## CdZn2O3 in P3m1, +1% (0001) biaxial strain
PBE results
volume: 14 A^3/atom

## SnPbSi6 in R3m, -0.5% (0001) biaxial strain
optB88-vdW results
volume: 24 A^3/atom

## TaSi3C4 in P3m1, -1.5% uniaxial strain along [11-20]
PBE results
volume: 11 A^3/atom

## NbRuN2 in P-6, external pressure of 6 GPa
PET-OMat-S (machine-learned potential) results
volume: 11 A^3/atom

## SnSi11 in C222, external pressure of 3 GPa
PBEsol results
volume: 16 A^3/atom

## simple cubic Sn
PBE results
volume: 29 A^3/atom
expt.: Sn (I41/amd): volume = 27.05 Å³/atom (diffraction)

## L12 Fe3Ga, nonmagnetic calculation
LDA results
volume: 10 A^3/atom
expt.: Fe3Ga (Pm-3m): volume = 12.45 Å³/atom (diffraction)

## PaN in P63mc
r2SCAN results
volume: 18 A^3/atom

## Ca2ZrTiO6 in Pmm2
rigid-ion Morse (force field) results
remark: doubtful: it relaxed to a cell whose proportions differ from the given one's by over 8%
volume: 13 A^3/atom

## alpha-quartz SiO2, +2% (0001) biaxial strain
non-SCC DFTB (tight binding) results
volume: 13 A^3/atom
expt.: unstrained SiO2 (P3221): volume = 13.03 Å³/atom (diffraction)

## YLuO3 in P3m1, -3% (0001) biaxial strain
PBE results
volume: 13 A^3/atom

## ZrO2 in P42/nmc, -3.6% biaxial strain in the (001) plane
rigid-ion Morse (force field) results
remark: doubtful
volume: 10 A^3/atom
expt.: unstrained ZrO2 (P42/nmc): volume = 11.13 Å³/atom (diffraction)

## InBN2 in P3m1
PBEsol results
volume: 10 A^3/atom

## Ga2AlP3 in P3m1
r2SCAN results
volume: 20 A^3/atom

## InGa2BAs4 in P3m1
GFN1-xTB (tight binding) results
volume: 22 A^3/atom

## BaSrHf2S6 in P-6m2
MACE-MPA-0 (machine-learned potential) results
volume: 26 A^3/atom

## Hg2PbSe2Te in Immm
PBEsol results
volume: 26 A^3/atom

## TiP2S6 in Fdd2
PET-MAD-S 1.6 (machine-learned potential) results
volume: 26 A^3/atom
expt.: volume = 24.13 Å³/atom (diffraction)

## RuWCN in P63mc
SevenNet-l3i5 (machine-learned potential) results
volume: 10 A^3/atom

## GeSnO3 in Pm-3m
PBE results
volume: 13 A^3/atom

## Fe7PtPd6 in P4/mmm, -0.75% biaxial strain in the (001) plane
EAM (force field) results
volume: 13 A^3/atom

## Hf2WMo2C5 in R-3m, -3% (0001) biaxial strain
PET-OMat-S (machine-learned potential) results
volume: 11 A^3/atom

## SnGeTe2 in P4/mmm
SCAN results
volume: 29 A^3/atom

## Mg3Au in P63/mmc, -0.8% biaxial strain in the (0001) plane
PBE results
volume: 20 A^3/atom
expt.: unstrained Mg3Au (P63/mmc): volume = 19.72 Å³/atom (diffraction)